compound  symmetry  system  measured  theory  result
ordered Si₀.₅Ge₂.₅C  P3m1  -  -  GFN1-xTB (tight binding)  near-Fermi-level density of states (DOS, window half-width ≈ 0.2 eV) 0.252 states/eV per atom
In₆AlPAs₆  Cm  -  -  SevenNet-0+D3(BJ) (machine-learned potential)  modulus of rigidity (Hill average) 19.05 GPa; polycrystalline Young's modulus (Hill) 51.06 GPa; Poisson's ratio (Voigt–Reuss–Hill average) 0.340; calculated Vickers hardness (empirical relation) 2.877 GPa; polycrystalline P-wave velocity 3.868 km/s; transverse sound velocity vt of the polycrystalline aggregate 1.904 km/s
CuZnAlP₂  Pmmm  -  -  PBE  enthalpy of formation 0.10 eV per atom
NbW₂Mo₃S₆Se₆  P6̄2m  -  -  rev-vdW-DF2  lattice parameter a 5.655 angstrom; length of lattice vector c 12.54 angstrom; mass density 6.767 g/cm^3; average nearest-neighbor distance ⟨dNN⟩ 2.481 angstrom; d_min(W–first shell) 2.425 angstrom; d_max from W to its first coordination shell 2.425 angstrom
TaNbP2  Imm2  -  -  PBE  mass density 8.742 g/cm^3; average nearest-neighbor distance ⟨dNN⟩ 2.539 angstrom
LaPd₂Si  R3̄m  -  -  LDA  near-Fermi-level density of states (DOS, window half-width ≈ 0.2 eV) 0.530 states/eV per atom; ⟨vF⟩ 5.633 10⁵ m/s
Sn5MgO6  Pm  -  -  r²SCAN+D3(BJ)  atomic volume 17.2 A^3/atom
PtCuAl  Fmmm  -  -  PBE  enthalpy of formation -0.29 eV per atom
HfZr₂CN₂  C2  -  -  PET-OMAD-S (machine-learned potential)  atomic volume 12.0 A^3/atom
HfZrTiN₃  P3m1  +1.2% biaxial strain in the (0001) plane  -  r²SCAN  near-Fermi-level density of states (DOS, window half-width ≈ 0.2 eV) 0.350 states/eV per atom; energy difference ΔE with respect to the unstrained lattice 4.448 meV per atom; average in-plane stress (tensile positive) 5.563 GPa
ZrWMo₂N₄  P3̄m1  -  -  PBE  atomic volume 10.7 A^3/atom
ScP₂S₄I  P4/mmm  at 6 GPa  -  PET-MAD-S 1.6 (machine-learned potential)  atomic volume 22.5 A^3/atom
ZrV₃O₈  C2/m  -3% uniaxial strain along [010], other dimensions held  -  PBEsol  net magnetic moment μ 0.25 μ_B/atom
2H-copper aluminum oxide  P6₃/mmc  +2% biaxial strain in the (0001) plane  unstrained CuAlO2 (P63/mmc): a = 2.863, c = 11.314 Å; unstrained CuAlO2 (delafossite, R-3m): density 5.06 g/cm³  PBEsol  lattice parameter a 2.906 angstrom; length of lattice vector c 11.21 angstrom; mass density 4.962 g/cm^3; average nearest-neighbor distance ⟨dNN⟩ 1.871 angstrom; d_min(Cu–first shell) 1.852 angstrom; d_max from Cu to its first coordination shell 1.852 angstrom
Co₅Cu  P6̄2m  -  -  vdW-DF2  net magnetic moment μ 1.33 μ_B/atom
ordered GaSe₀.₅S₀.₅  -  two-dimensional structure  -  PBE+D3  lowest zone-center optical phonon frequency (negative if imaginary) 64.20 cm^-1